r2SCAN meta-GGA predicts that ordered PbHf0.5Ti0.5O3 in Fm-3m, cubic (-1.2% uniaxial strain along [110]) has a V/N of 13.0 Å3/atom.
Measurements on unstrained MnS (F-43m) find a volume of 21.95 Å³/atom (diffraction). DFT (PBEsol) predicts that MnS in Cmc21 (-0.5% uniaxial strain along [001]) has a V/N of 19.3 Å3/atom.